Simulation summary

- distorted 1T-niobium(IV) telluride: r2SCAN lattice parameter a 15.10 angstrom, cell length b 3.694 angstrom, lattice parameter c 9.637 angstrom [expt.: a = 19.321, b = 3.634, c = 9.308 Å (295 K, powder XRD, on the paper's own axes)]
- ScRh2Si2 (#139): PBEsol (remark: without LO-TO splitting) highest Γ-point phonon frequency 522 cm^-1
- MgRuRhSi (#216), Ga(Si) center, 1-in-8 replacement: PBEsol substitution energy E_sub 0.99 eV
- MoCo2Ni (#119): PET-OMat-S (machine-learned potential) bulk elastic modulus 218 GPa
- NiPS (#14), (010) surface, 5.5 Å thick: r2SCAN vacuum work function 5.31 eV
- RhIn2S4 (#74): HSE06 DOS within ~0.4 eV of EF 0.222 states/eV per atom
- hexagonal C40 titanium disilicide, (0001) surface, 6.5 Å thick: LDA DOS within ~0.2 eV of EF 0.817 states/eV per atom
- SrPtGa (#194), Hg(Ga) center, 1-in-8 replacement: optB86b-vdW DOS within ~0.4 eV of EF 0.553 states/eV per atom